| Formula | Symmetry | System | experiment | Method | Remark | Result |
|---|---|---|---|---|---|---|
| NaCl-type HfC | - | - | - | PET-OMAD-S (machine-learned potential) | - | average volume per atom 12.2 Å^3/atom |
| cubic HfO2 | - | - | HfO2 (monoclinic, P21/c): band gap = 5.7 eV | PBEsol | - | calculated band gap 3.95 eV |
| InGa2Sb3 | Imm2 | - | - | LAK | doubtful: it includes the strain energy of another functional's geometry | E_f -0.29 eV atom⁻¹ |
| rhombohedral HfZr2WF12 | R-3m, no. 166 | - | - | optB88-vdW | - | density of states within about 0.4 eV of the Fermi energy 0.514 states/eV per atom |
| monoclinic Sr2BiTaO6 | P21/c, no. 14 | - | - | MACE-MPA-0+D3(BJ) (machine-learned potential) | - | bulk elastic modulus 118 GPa |
| LiGaO2 | Pna21 | - | a = 5.402, b = 6.372, c = 5.007 Å (orthorhombic wurtzite-like, 300 K, Pna21 setting, on the paper's own axes), density = 4.19 g/cm³ (orthorhombic, class 2mm) | PBEsol | - | a-axis lattice constant 5.401 Å; unit-cell parameter b 6.370 Å; c 5.016 Å; D_calc 4.182 g/cm3; average distance from each atom to its closest neighbor 1.879 Å; shortest O–X distance (X in the first shell) 1.850 Å |
| SiGe3 | P-4m2 | +3.6% biaxial strain in the (001) plane, other dimensions held | - | Tersoff (force field) | - | lowest zone-centre optic mode frequency (negative when imaginary) 162.1 1/cm |
| rhombohedral Li4TaBiNb2O12 | R3, no. 146 | +3% uniaxial strain parallel to [0001] | - | rev-vdW-DF2 | doubtful: it includes the strain energy of another functional's geometry | energy difference ΔE with respect to the unstrained lattice 2.681 meV/atom |
| VPtS2Se2 | P3m1 | - | - | PBE+D3(BJ) | - | average volume per atom 19.4 Å^3/atom |
| trigonal HfGe2SiO8 | P3, no. 143 | +2.4% (0001) biaxial strain, out-of-plane dimension fixed | - | PBE | - | energy difference ΔE with respect to the unstrained lattice 2.531 meV/atom; average in-plane stress (tensile positive) 1.077 GPa |
| tetragonal RbMg2AsSe | I-4m2, no. 119 | - | - | PET-OMAD-S+D3(BJ) (machine-learned potential) | - | lowest zone-centre optic mode frequency (negative when imaginary) 23.27 1/cm |
| monoclinic HfSi2Ge3 | Cm, no. 8 | - | - | PBEsol | - | D_calc 6.273 g/cm3; average distance from each atom to its closest neighbor 2.442 Å; a-axis lattice constant 17.91 Å; unit-cell parameter b 3.804 Å; c 7.634 Å; conventional unit cell angle β 112.9 degrees |